DFT results

Q: What does DFT-HSE06 give for M-YTaO4 in C2/c (+1% uniaxial strain along [100])?
A: The average volume per atom is 12.3 Å3/atom.
Measurements on unstrained YTaO4 (P2/c) find a volume of 12.22 Å³/atom (diffraction).

Task: estimate the PET-MAD-S 1.6 (machine-learned potential) result for Zn3MoO6 in R3.
Answer: average volume per atom 10.8 Å3/atom